## Se<sub>2</sub>PtS<sub>6</sub> [C2/m, #12]
r2SCAN+D3(BJ) results
volume per atom: 20.7 Å³/atom

## SnGe<sub>5</sub> [P2<sub>1</sub>/m, #11], (010) surface plane, H-terminated 8.2 Å slab
hybrid DFT (HSE06) results
CBM depth below vacuum: 3.26 eV

## BaMgPdZn [R3m], neutral Ba vacancy, 32-atom cell, from the pure elements
MACE-MPA-0 (machine-learned potential) results
formation energy E<sub>f</sub>: 2.04 eV

## Cu<sub>2</sub>Fe<sub>2</sub>La<sub>3</sub>Si<sub>4</sub> [Immm, #71], neutral B interstitial defect, 33-atom simulation cell, with respect to the elemental phases
DFT (r2SCAN) results
formation energy E<sub>f</sub>: 1.59 eV

## Ti6In2N [P4/mmm]
vdW-DF3-opt2 results
mean density of states in a window of roughly ±0.4 eV centred on E<sub>F</sub>: 1.159 states/eV per atom

## CdCsN<sub>3</sub>O<sub>6</sub> [R3, #146], neutral interstitial N, 33-atom supercell
r2SCAN+rVV10 results
net magnetic moment of the simulation cell (spin only): 1 μ_B
max. atomic spin moment m<sub>s</sub>: 0.202 μ_B

## wurtzite-stannite HgCu<sub>2</sub>SiS<sub>4</sub>, Mn replacing Hg, 1 in every 4 substituted
PBEsol+DMFT results
maximum dynamically screened moment of a d shell in the paramagnetic state: 4.796 μ_B
max. d-shell μ<sub>inst</sub>: 4.818 μ_B

## PdPt<sub>4</sub>Fe, thin (101)-oriented layer, roughly 11 angstroms thick
DFT-PBEsol results
E<sub>vac</sub> − E<sub>F</sub>: 5.20 eV

## SnRuLi<sub>2</sub>O<sub>6</sub> [Pnn2, #34]
DFT-PBEsol results
heat of formation: -1.46 eV/atom

## LaCe3In2Ge4 [Amm2]
DFT (r2SCAN) results
mean density of states in a window of roughly ±0.4 eV centred on E<sub>F</sub>: 0.824 states/eV per atom
spin polarisation in the vicinity of the Fermi level: 43.33 %
max. atomic spin moment m<sub>s</sub>: 0.925 μ_B

## YI<sub>3</sub>, freestanding sheet
DFT (r2SCAN) results
CBM depth below vacuum: 3.42 eV

## RbCl<sub>2</sub>F [Cm, #8]
DFT (LDA) results
remark: doubtful: it includes the strain energy of another functional's geometry
heat of formation: -1.55 eV/atom

## AuLaO [P4/nmm, #129], (101) surface plane, thickness t = 3.5 Å
HSE12s results
calculated minimum vertical band gap: 2.099 eV

## InPdTiZr [P4mm, #99], (110) surface plane, thickness t = 10.6 Å
hybrid DFT (HSE06) results
E<sub>vac</sub> − E<sub>F</sub>: 4.03 eV

## Ba<sub>2</sub>GeO<sub>4</sub> [I4/mmm, #139], (001) surface plane, thickness t = 12.9 Å
hybrid DFT (HSE06) results
surface energy σ: 0.30 J/m^2

## AlFeF<sub>6</sub> [P-31c, #163], neutral interstitial Al, 48-atom simulation cell, with respect to the elemental phases
hybrid DFT (HSE06) results
remark: doubtful: it includes the strain energy of another functional's geometry
formation energy E<sub>f</sub>: -3.63 eV

## TaHf<sub>2</sub>Si<sub>2</sub>, thin (100)-oriented layer, film thickness ~14 Å, plane indexed on the ordered lattice
DFT-PBEsol results
calculated band gap E<sub>g</sub>: 0.00 eV

## Ga<sub>4</sub>Al<sub>4</sub>Ti<sub>4</sub>Cd<sub>3</sub>Li [Fmm2, #42]
r2SCAN-L results
mean density of states in a window of roughly ±0.4 eV centred on E<sub>F</sub>: 0.369 states/eV per atom

## YZr3Al8 [P3m1], Ti substituting for Zr (next to 12 Al, 3 Y and 1 Zr), 11.1% Ti
DFT-PBEsol results
mean density of states in a window of roughly ±0.4 eV centred on E<sub>F</sub>: 0.439 states/eV per atom

## ZnIrCrTi [F-43m, #216], (110) surface plane, thickness t = 4.3 Å
vdW-DF-cx+SOC results
E<sub>vac</sub> − E<sub>F</sub>: 4.38 eV

## PtNa<sub>2</sub>Te<sub>2</sub> [Cmc2<sub>1</sub>, #36], (010) surface plane, thickness t = 11.4 Å
DFT (r2SCAN) results
CBM depth below vacuum: 3.86 eV

## Mg3Y3RhPd2 [P-62m]
DFT-PBEsol results
heat of formation: -0.64 eV/atom

## Ca6IrAg5 [C2/m], Cd substituting for Ag (next to 8 Ca), 1 in 15
HISS results
mean density of states in a window of roughly ±0.4 eV centred on E<sub>F</sub>: 0.474 states/eV per atom

## HfY<sub>2</sub>N<sub>3</sub> [I4/mmm, #139], neutral N vacancy (next to 4 Hf and 2 Y), 30-atom simulation cell, with respect to the elemental phases
MS-PBEl results
remark: doubtful: it includes the strain energy of another functional's geometry
formation energy E<sub>f</sub>: 3.28 eV

## BaIrSbO6 [P312]
GAM results
max. atomic spin moment m<sub>s</sub>: 1.107 μ_B

## AlB2-type HfB<sub>2</sub> [P6/mmm, #191]
DFT (r2SCAN) results
volume per atom: 9.9 Å³/atom
observed: volume = 9.90 Å³/atom (diffraction)

## Ag<sub>4</sub>Au<sub>3</sub> [C2/m, #12], (001) surface plane, thickness t = 12.5 Å
DFT-PBEsol results
E<sub>vac</sub> − E<sub>F</sub>: 4.58 eV

## GaAlCuTi<sub>6</sub> [P-6, #174]
hybrid DFT (HSE06) results
speed of sound (shear waves, polycrystal): 3.806 km/s
Debye temperature from elastic constants: 499.3 K

## TaMoIr2 [P4/mmm], Mn substituting for Ir, 1 in 16
DFT (r2SCAN) results
mean density of states in a window of roughly ±0.4 eV centred on E<sub>F</sub>: 0.705 states/eV per atom
spin polarisation in the vicinity of the Fermi level: -3.30 %
net magnetic moment of the simulation cell (spin only): 2.865 μ_B
max. atomic spin moment m<sub>s</sub>: 3.468 μ_B

## AlCuFeTi [F-43m, #216], (110) surface plane, thickness t = 12.4 Å
EAM (force field) results
surface energy σ: 1.45 J/m^2

## Zn<sub>2</sub>MoHf<sub>2</sub> [Cmmm, #65], (100) surface plane, thickness t = 5.4 Å
DFT (r2SCAN) results
E<sub>vac</sub> − E<sub>F</sub>: 3.89 eV

## Hf2TiSi2 [P4/mbm]
HSEsol results
calculated band gap E<sub>g</sub>: 0.00 eV